How well do first-principles methods describe C16H20CoO10 (P-1)?

Volume. Calculations give 8.43 Å³/atom with r2SCAN+rVV10. In the lab it is 9.00 Å³/atom (293 K, diffraction).